{"compound": "Nb1 Te4 W1", "system": "2D form, uniaxially strained by +3% along a shortest lattice vector, transverse dimensions unchanged", "method": "LDA", "remark": "doubtful: the average over energy may be far from the value at the Fermi level itself, and can even change the other way", "electronic density of states near the Fermi level (within about 0.2 eV) [states/eV per atom]": 0.701}
{"compound": "As1 Ba1 Fe2 P1", "space_group": "I4mm", "system": "ε_[110] = +2.4%, uniaxial", "method": "r2SCAN", "electronic density of states near the Fermi level (within about 0.2 eV) [states/eV per atom]": 0.546, "strain energy [meV per atom]": 5.146, "longitudinal stress in uniaxial tension (+) or compression (−) [GPa]": 3.784}
{"compound": "Ca1 O2 Ru1 Se1", "space_group": "P4/mmm", "system": "at p = 5 GPa", "method": "r2SCAN", "electronic density of states near the Fermi level (within about 0.2 eV) [states/eV per atom]": 0.603}
{"compound": "ordered Zr0.4Ti0.6N", "space_group": "C2/m", "method": "PBEsol", "electronic density of states near the Fermi level (within about 0.2 eV) [states/eV per atom]": 0.399}
{"compound": "Co4 Fe2 In1 Si1", "space_group": "R-3m", "method": "r2SCAN", "remark": "doubtful", "electronic density of states near the Fermi level (within about 0.2 eV) [states/eV per atom]": 0.187, "spin polarisation in the vicinity of the Fermi level [%]": 69.71}
{"compound": "Se4 Sn1 Zr1", "system": "2D form, biaxially strained in plane by +1%", "method": "RPBE", "electronic density of states near the Fermi level (within about 0.2 eV) [states/eV per atom]": 0.189}
{"compound": "tungsten trisulfide", "space_group": "Imma", "system": "(010) biaxial strain, ε_∥ = +2%, ε_⊥ = 0", "method": "optB88-vdW", "electronic density of states near the Fermi level (within about 0.2 eV) [states/eV per atom]": 0.570}
{"compound": "HfTiVN3", "space_group": "P3m1", "system": "on the lattice of HfTiNbN3", "method": "PBEsol", "electronic density of states near the Fermi level (within about 0.2 eV) [states/eV per atom]": 0.544}
{"compound": "NbWC2", "space_group": "Pmm2", "method": "AM05", "electronic density of states near the Fermi level (within about 0.2 eV) [states/eV per atom]": 0.629, "⟨v_F⟩ [10⁵ m/s]": 3.614}
{"compound": "Nb1 S2 Te2 W1", "space_group": "P3m1", "system": "ε_[1-100] = -1%, uniaxial", "method": "LDA", "electronic density of states near the Fermi level (within about 0.2 eV) [states/eV per atom]": 0.664}
{"compound": "cubic CaRuO3", "space_group": "Pm-3m", "method": "PBEsol", "remark": "not the ground state", "electronic density of states near the Fermi level (within about 0.2 eV) [states/eV per atom]": 0.611, "spin polarisation in the vicinity of the Fermi level [%]": 13.03}
{"compound": "Heusler Ni2MnSn", "space_group": "Fm-3m", "method": "revPBE", "electronic density of states near the Fermi level (within about 0.2 eV) [states/eV per atom]": 0.604, "⟨v_F⟩ [10⁵ m/s]": 4.717, "spin polarisation in the vicinity of the Fermi level [%]": -25.38, "largest on-site spin moment [μB]": 3.664}
{"compound": "ordered Ta0.5Nb0.5C", "space_group": "Imm2", "system": "in the unit cell of TaNbN2", "method": "MS2", "electronic density of states near the Fermi level (within about 0.2 eV) [states/eV per atom]": 0.740, "⟨v_F⟩ [10⁵ m/s]": 3.577}
{"compound": "Bi1 Ga1 H2 Te2", "space_group": "Pmm2", "method": "PBE", "electronic density of states near the Fermi level (within about 0.2 eV) [states/eV per atom]": 0.277}
{"compound": "niobium nitride", "space_group": "Fm-3m", "system": "in the unit cell of HfN", "method": "r2SCAN", "electronic density of states near the Fermi level (within about 0.2 eV) [states/eV per atom]": 0.533, "⟨v_F⟩ [10⁵ m/s]": 7.793, "G_VRH [GPa]": 97.81, "Hill Young's modulus E_H [GPa]": 256.8, "elastic constant C11 [GPa]": 455.1, "elastic constant C12 [GPa]": 114.9, "observed": "unstrained NbN (Fm-3m): shear modulus 165 GPa (Voigt average of elastic constants measured by neutron scattering), Young's modulus 400 GPa (sound velocity), C11 608 GPa (295 K, neutron scattering), C12 134 GPa (295 K, neutron scattering)"}
{"compound": "Co2 Fe2 Mn1", "space_group": "Fmmm", "system": "(001)-plane biaxial strain: -3%", "method": "r2SCAN", "electronic density of states near the Fermi level (within about 0.2 eV) [states/eV per atom]": 0.876, "spin polarisation in the vicinity of the Fermi level [%]": -11.22, "largest on-site spin moment [μB]": 2.585}
{"compound": "O3 V1 Y1", "space_group": "Pm-3m", "method": "PBEsol", "electronic density of states near the Fermi level (within about 0.2 eV) [states/eV per atom]": 0.521, "spin polarisation in the vicinity of the Fermi level [%]": 16.52, "G_VRH [GPa]": 67.37, "Hill Young's modulus E_H [GPa]": 183.4, "elastic constant C11 [GPa]": 372.6, "elastic constant C12 [GPa]": 144.7}
{"compound": "ordered Ta0.4Nb0.6N", "space_group": "Amm2", "method": "PBE", "remark": "doubtful", "electronic density of states near the Fermi level (within about 0.2 eV) [states/eV per atom]": 0.069}
{"compound": "Al4 N1 Sb3", "space_group": "P-43m", "method": "LDA", "electronic density of states near the Fermi level (within about 0.2 eV) [states/eV per atom]": 0.362}
{"compound": "PtPbSi", "space_group": "F-43m", "method": "PBEsol", "electronic density of states near the Fermi level (within about 0.2 eV) [states/eV per atom]": 0.414, "⟨v_F⟩ [10⁵ m/s]": 8.089}
{"compound": "VWSi4", "space_group": "C2/m", "method": "PBEsol", "electronic density of states near the Fermi level (within about 0.2 eV) [states/eV per atom]": 0.327}
{"compound": "Ag7 Li1", "space_group": "Fm-3m", "method": "PBE+rVV10L", "remark": "doubtful: the k-mesh, or the interpolation on it, may be too coarse", "electronic density of states near the Fermi level (within about 0.2 eV) [states/eV per atom]": 0.296}
{"compound": "Ta3 W2", "space_group": "Fmmm", "method": "r2SCAN+D3(BJ)", "electronic density of states near the Fermi level (within about 0.2 eV) [states/eV per atom]": 0.843}
{"compound": "Al1 Fe3 Ge1", "space_group": "Pm-3m", "method": "LAK", "electronic density of states near the Fermi level (within about 0.2 eV) [states/eV per atom]": 0.783, "spin polarisation in the vicinity of the Fermi level [%]": -61.79, "largest on-site spin moment [μB]": 2.500}
{"compound": "Ge1 S3 Se1 W1", "space_group": "P3m1", "method": "PBEsol", "electronic density of states near the Fermi level (within about 0.2 eV) [states/eV per atom]": 0.335}
{"compound": "Pb2CGe", "space_group": "R3m", "method": "PBE", "electronic density of states near the Fermi level (within about 0.2 eV) [states/eV per atom]": 0.269}
{"compound": "Ge1 Ta1", "space_group": "F-43m", "method": "rVV10", "electronic density of states near the Fermi level (within about 0.2 eV) [states/eV per atom]": 0.868, "⟨v_F⟩ [10⁵ m/s]": 3.596}
{"compound": "Co4GeSi", "space_group": "P-6m2", "method": "r2SCAN", "electronic density of states near the Fermi level (within about 0.2 eV) [states/eV per atom]": 0.809}
{"compound": "ordered Hf0.5Ti0.5C", "space_group": "C2/m", "system": "(100)-plane biaxial strain: +3.6%", "method": "MS2", "electronic density of states near the Fermi level (within about 0.2 eV) [states/eV per atom]": 0.144}
{"compound": "B2 ScPt", "space_group": "Pm-3m", "method": "r2SCAN", "electronic density of states near the Fermi level (within about 0.2 eV) [states/eV per atom]": 0.515, "⟨v_F⟩ [10⁵ m/s]": 8.497, "G_VRH [GPa]": 45.71, "Hill Young's modulus E_H [GPa]": 124.5, "elastic constant C11 [GPa]": 196.7, "elastic constant C12 [GPa]": 126.8}
{"compound": "TiTaSi4", "space_group": "Amm2", "system": "+1.5% biaxial strain in the (001) plane, other dimensions held", "method": "PBEsol", "electronic density of states near the Fermi level (within about 0.2 eV) [states/eV per atom]": 0.449, "strain energy [meV per atom]": 7.775, "mean biaxial stress (tension positive) [GPa]": 5.725}
{"compound": "Cd1 Cu2 O4 Sn1", "space_group": "P-3m1", "system": "ε_[1-100] = -3%, uniaxial", "method": "PBEsol", "remark": "doubtful", "electronic density of states near the Fermi level (within about 0.2 eV) [states/eV per atom]": 0.421}